First-principles data

| compound | space group | case | method | remark | result | observed |
|---|---|---|---|---|---|---|
| Si<sub>2</sub>GeO<sub>6</sub> | C222 | (001) in-plane biaxial strain of +1.6%, no out-of-plane cell relaxation | PET-OMat-S (machine-learned potential) | - | energy relative to the unstrained cell 5.731 meV/atom; mean in-plane stress, positive in tension 3.771 GPa | - |
| rock-salt PbTe | - | - | PBEsol | - | density 8.318 g/cm³; mean distance to the nearest neighbour 3.221 Å; lattice constant a 6.442 Å; mean distance from the Pb site to its 6 nearest neighbours 3.221 Å | density 8.16 g/cm³ (given as specific gravity), a = 6.44 Å (NaCl type (B1)) |
| AlLuSc<sub>2</sub>O<sub>6</sub> | R3 | - | MACE-MPA-0 (machine-learned potential) | - | bulk modulus 179 GPa | - |
| AlAgO<sub>2</sub> | I4mm | at 8 gigapascals | r²SCAN+D3(BJ) | - | lattice constant a 3.590 Å; lattice constant c 7.874 Å; density 5.459 g/cm³; mean distance to the nearest neighbour 1.929 Å; mean distance from the Ag site to its 4 nearest neighbours 2.328 Å | - |
| HfTa4C2N3 | R3m | at 8 GPa | PBEsol | doubtful | lattice constant c 38.23 Å | - |
| Zn<sub>4</sub>SiGe<sub>3</sub>N<sub>8</sub> | P1 | uniaxial [010] strain of +2.4% | r2SCAN | - | longest distance from Si to its first shell of neighbours 1.789 Å; mean transverse strain -0.580 % | - |
| Mg<sub>4</sub>Te<sub>3</sub>Se | P-43m | - | PBEsol | - | formation energy -0.91 eV/atom | - |
| Fe<sub>12</sub>LaB<sub>6</sub> | R-3m | - | PBE | - | net magnetic moment 1.00 μB/atom | - |
| Cr2SbTe | P-6m2 | -2.4% biaxial strain in the (0001) plane | LDA | - | density of states within about 0.2 eV of the Fermi level 0.581 states/eV per atom; mean Fermi velocity 3.469 10⁵ m/s; spin polarisation near the Fermi level 25.90 %; largest spin moment on one atom 3.138 μB | - |
| AlNaNBr | R3m | at 3 gigapascals | PBEsol | - | volume 20.6 Å³/atom | - |
| ScTe | Fm-3m | - | AM05 | - | density of states within about 0.2 eV of the Fermi level 0.725 states/eV per atom; mean Fermi velocity 5.764 10⁵ m/s | - |
| SnPb<sub>4</sub>S<sub>3</sub>Te<sub>2</sub> | I4mm | biaxially strained by -1.5% in the (001) plane | LDA | - | lattice constant a 4.236 Å; lattice constant c 30.40 Å; density 7.906 g/cm³; mean distance to the nearest neighbour 2.872 Å; shortest distance from Pb to its first shell of neighbours 2.810 Å; longest distance from Pb to its first shell of neighbours 3.489 Å | - |
| ScGa<sub>3</sub>O<sub>6</sub> | R3 | constrained to the Ga<sub>3</sub>AlO<sub>6</sub> lattice | SCAN | - | calculated smallest direct gap 4.566 eV | - |
| H<sub>4</sub>SnN<sub>2</sub>F<sub>2</sub> | C2/m | - | GLLB-SC | doubtful | hole mass (harmonic mean over directions) 1.151 m_e | - |
| CuPt<sub>2</sub>LiO<sub>6</sub> | R32 | - | MACE-MPA-0 (machine-learned potential) | - | volume 10.5 Å³/atom | - |
| HfSc<sub>4</sub>GeSi<sub>2</sub>O<sub>14</sub> | Cm | - | PBEsol | - | formation energy -3.16 eV/atom | - |
| InP | P6<sub>3</sub>mc | constrained to the InAs lattice | PET-MAD-S 1.6 (machine-learned potential) | - | shear modulus (Hill average) 31.38 GPa; Young's modulus (Hill average) 75.94 GPa; elastic constant C11 88.35 GPa; elastic constant C12 25.25 GPa; elastic constant C13 16.26 GPa; elastic constant C33 100.3 GPa | unstrained InP (F-43m): shear modulus 34 GPa, Young's modulus 89 GPa |
| NiPdGe<sub>2</sub> | P2<sub>1</sub>/m | biaxially strained by +3% in the (001) plane | LDA | - | density of states within about 0.2 eV of the Fermi level 0.292 states/eV per atom; energy relative to the unstrained cell 14.67 meV/atom; mean in-plane stress, positive in tension 5.438 GPa | - |
| Ni<sub>3</sub>Ca<sub>2</sub>SrO<sub>6</sub> | Cmmm | - | r2SCAN | - | net magnetic moment 0.21 μB/atom | - |
| NbSiC2 | P3m1 | +0.8% biaxial strain in the (0001) plane | PET-OMat-S (machine-learned potential) | - | energy relative to the unstrained cell 1.733 meV/atom; mean in-plane stress, positive in tension 2.690 GPa | - |
| HgCdSTe | P3m1 | - | PBEsol+D3 | - | lowest optical phonon at the zone centre (negative if imaginary) 13.40 cm⁻¹ | - |
| PtTi<sub>2</sub>Ba<sub>4</sub>O<sub>10</sub> | Cmce | uniaxial [010] strain of +3%, laterally clamped | PBEsol | doubtful | mean electron effective mass 1.47 m_e | - |
| Mn<sub>2</sub>BaAs<sub>2</sub> | I4/mmm | biaxially strained by +0.5% in the (001) plane | LDA | - | largest spin moment on one atom 2.896 μB | Mn2BaAs2 (I4/mmm): ordered moment 3.88 μB (for Mn, at 10 K, by neutron diffraction, on a powder) |
| In<sub>2</sub>NP | R3m | - | PBE | - | density of states within about 0.2 eV of the Fermi level 0.127 states/eV per atom | - |
| TaTi3Si4 | Pm | - | LDA | - | volume 14.3 Å³/atom | - |
| h-BN | P63/mmc | -0.75% biaxial strain in the (0001) plane | r2SCAN | - | calculated band gap 4.22 eV | unstrained BN (hexagonal, P63/mmc): band gap 6.4 eV (approximate) |
| Ir<sub>6</sub>TaBaSi<sub>4</sub> | P6/mmm | - | LDA | doubtful | density of states within about 0.4 eV of the Fermi level 0.558 states/eV per atom | - |
| Fe4N | Pm-3m | - | PBEsol | - | elastic constant C44 50.78 GPa; largest spin moment on one atom 2.939 μB | ordered moment 2 μB (for Fe, face-centre site) |
| BiO<sub>2</sub> | P4<sub>2</sub>/mnm | at 4 gigapascals | LDA | - | volume 14.7 Å³/atom | BiO2 (P21/m) at ambient pressure: volume 23.80 Å³/atom (298 K, diffraction) |
| CuGa2O4 | Fd-3m | on the lattice of CuRh2O4 | PBEsol | - | calculated band gap 0.00 eV | CuGa2O4 (amorphous): optical gap 3.59 eV (film, as-deposited by RF sputtering, not crystallized, Tauc plot) |
| Co2NiSi6 | P-3m1 | at 4 GPa | r2SCAN | - | lattice constant a 3.734 Å; lattice constant c 9.198 Å; density 5.159 g/cm³; mean distance to the nearest neighbour 2.269 Å; shortest distance from Si to its first shell of neighbours 2.251 Å; longest distance from Si to its first shell of neighbours 2.646 Å | - |
| KAl2Ga | F-43m | - | PBEsol | - | bulk modulus 39 GPa | - |